{"compound": "zircon-type ZrSiO4", "system": "(110)-oriented surface, 7.0 Å thick film", "method": "r2SCAN", "ionization energy [eV]": 8.1}
{"compound": "orthorhombic CoWMo2Si8", "space_group": "Immm", "method": "MACE-MPA-0 (machine-learned potential)", "bulk modulus [GPa]": 226}
{"compound": "2H-SiC", "system": "(10-10)-oriented surface, 8.0 Å thick hydrogen-passivated film", "method": "PBEsol", "calculated band gap [eV]": 2.8, "lab value": "bulk SiC (2H, P63mc): band gap 3.3 eV"}
{"compound": "monoclinic SnGeSi8", "space_group": "Cm", "method": "MACE-MPA-0 (machine-learned potential)", "volume [Å³/atom]": 22}
{"compound": "trigonal HfSTe", "space_group": "P3m1", "system": "neutral Te vacancy (site 4 of 4), supercell size: 36 atoms, reference: pure elements", "method": "MACE-MPA-0 (machine-learned potential)", "remark": "doubtful: it includes the strain energy of another functional's geometry", "defect formation energy [eV]": 1.9}
{"compound": "Al5P3As2", "system": "(100) film, about 8 Å thick ({110} on the underlying cubic axes), with N for the outermost As", "method": "PBE", "mean distance to the nearest neighbour [Å]": 2.202, "height between the outermost atoms [Å]": 6.721, "distance from a replaced site to the nearest atom of the rest of the film [Å]": 1.871}
{"compound": "hexagonal Gd2O2S", "space_group": "P-3m1", "method": "SevenNet-l3i5 (machine-learned potential)", "volume [Å³/atom]": 17, "lab value": "volume 17.15 Å³/atom (293 K, diffraction)"}
{"compound": "cubic Si4Ge3C", "space_group": "P-43m", "system": "Al atom occupying a Si lattice site, x_Al = 12.5%", "method": "PBE", "lattice constant a [Å]": 5.315, "mean distance from the doped site to its nearest neighbour [Å]": 2.038, "change in volume per atom [%]": 0.873}
{"compound": "cubic Al4As3P", "space_group": "P-43m", "method": "revPBE+D3(BJ)", "Vickers hardness (empirical estimate) [GPa]": 6.369, "longitudinal speed of sound in a polycrystal [km/s]": 6.267, "transverse speed of sound in a polycrystal [km/s]": 3.484, "elastic Debye temperature [K]": 414.0}
{"compound": "monoclinic Mo4Se3Te5", "space_group": "Cm", "system": "neutral Mo vacancy (site 4 of 4), supercell of 24 atoms", "method": "rVV10", "calculated gap between filled and empty levels [eV]": 0.000}
{"compound": "W2ZrMoSe8", "system": "two-dimensional (2D) nanosheet", "method": "PBEsol", "work function [eV]": 5.4}
{"compound": "Ta3AlC2 MAX phase", "system": "neutral Ta vacancy (3-fold site), supercell of 48 atoms", "method": "r2SCAN", "density of states within about 0.4 eV of the Fermi level [states/eV per atom]": 0.234}
{"compound": "W4S7Te", "space_group": "P3m1", "system": "neutral W vacancy (site 3 of 4), 36-atom cell", "method": "r2SCAN+D3(BJ)", "mean outward shift of the defect site's first shell of neighbours [Å]": 0.069, "largest shift of a host atom [Å]": 0.115}
{"compound": "monoclinic SnGeSb2Te5", "space_group": "Cm", "system": "(010)-oriented surface, 9.2 Å thick film", "method": "PBEsol", "surface energy [J/m2]": 0.3}
{"compound": "orthorhombic Ni2CuAl", "space_group": "Pmm2", "system": "(110)-oriented surface, 6.2 Å thick film", "method": "PBE", "density of states within about 0.2 eV of the Fermi level [states/eV per atom]": 0.754}
{"compound": "Mn2InB2", "space_group": "Cmmm", "system": "(100) surface, 4.3 Å film", "method": "PBEsol", "remark": "doubtful", "surface energy [J/m2]": 3.0}